r²SCAN predicts that anatase hafnium oxide [I4_1/amd, tetragonal] has a volume of 14 Å³/atom. In experiments on HfO2 (P21/c), the volume is 11.53 Å³/atom (diffraction). MACE-MPA-0 (machine-learned potential) predicts that Mg2Zn3O5 [R3m, rhombohedral] (biaxial ε_∥ = -1%, (10-10) plane) has a volume of 12 Å³/atom. PET-MAD-S 1.6 (machine-learned potential) predicts that ScVSi2 [Pmc21] (+3% uniaxial strain along [001]) has a volume of 15 Å³/atom. PBE+D4 predicts that CsCl-type lithium fluoride (at a pressure of 6 GPa) has a volume of 8 Å³/atom. Experimentally, LiF (Fm-3m) at ambient pressure has a volume of 8.17 Å³/atom (diffraction). PET-OMat-S (machine-learned potential) gives B11 TiAg [P4/nmm, tetragonal] (at a pressure of 3 GPa) a volume of 17 Å³/atom. As measured, TiAg (P4/mmm) at ambient pressure has a volume of 17.17 Å³/atom (diffraction). r²SCAN predicts that trigonal tellurium [P3_121, trigonal] (+2.4% [1-100] uniaxial strain) has a volume of 37 Å³/atom. Experimentally, unstrained Te (P3121) has a volume of 33.99 Å³/atom (diffraction). PBE+D3(BJ) gives CuFePCl [Pmm2, orthorhombic] a volume of 18 Å³/atom. GGA-PBE predicts that GaAl4P5 [I-4, tetragonal] has a volume of 21 Å³/atom. PET-OMat-S (machine-learned potential) predicts that YRe2SiC [Cmcm, orthorhombic] (-1.5% [100] uniaxial strain) has a volume of 16 Å³/atom. Tersoff (force field) predicts that 3C-silicon carbide has a volume of 10 Å³/atom. Measurements on it find a volume of 10.35 Å³/atom (diffraction). GGA-PBEsol predicts that Co4B3 [C2/c, monoclinic] (-1.5% [010] uniaxial strain) has a volume of 8 Å³/atom. GGA-PBE gives Ta3Co3Ge2Si [P21/m] a volume of 14 Å³/atom. rigid-ion Morse (force field) gives Mg3Zn4O7 [Cm, monoclinic] (ordered, space group Cm, 52% unlike pairs) a volume of 12 Å³/atom. GGA-PBE gives SnCdZn2O4 [P3m1, trigonal] a volume of 15 Å³/atom. GGA-PBE predicts that NiWNb2Mo4 [P4/mmm] (+1% biaxial strain in the (001) plane) has a volume of 16 Å³/atom. GFN1-xTB (tight binding) predicts that TiMo3S4Se4 [Pm] (remark: doubtful: it relaxed to a cell whose proportions differ from the given one's by over 8%) has a volume of 19 Å³/atom. SevenNet-0 (machine-learned potential) gives SrAu2S4 [I4_1/a, tetragonal] a volume of 24 Å³/atom. Stillinger-Weber (force field) gives HgCdSTe [P-4m2] a volume of 29 Å³/atom. GGA-PBEsol gives MgCdS2 [R3m, rhombohedral] a volume of 24 Å³/atom. SevenNet-l3i5 (machine-learned potential) gives LaBiTi2O6 [P4/mmm, tetragonal] a volume of 12 Å³/atom. GGA-PBEsol predicts that SnGeSi12 [R3m, rhombohedral] (biaxial ε_∥ = -1.5%, (0001) plane) has a volume of 21 Å³/atom. PET-OMAD-S+D3(BJ) (machine-learned potential) predicts that ringwoodite (magnesium orthosilicate) has a volume of 9 Å³/atom. In experiments on Mg2SiO4 (Fd-3m), the volume is 9.36 Å³/atom (diffraction). r2SCAN+rVV10 gives boron nitride [P6_3/mmc, hexagonal] (biaxial ε_∥ = +1%, (0001) plane) a volume of 9 Å³/atom. Experiment gives unstrained BN (P63/mmc) a volume of 9.04 Å³/atom (diffraction). GGA-PBE gives cuprous oxide [Pn-3m, cubic] (+1.5% [001] uniaxial strain) a volume of 13 Å³/atom. Measurements on unstrained Cu2O (Pn-3m) find a volume of 12.96 Å³/atom (diffraction).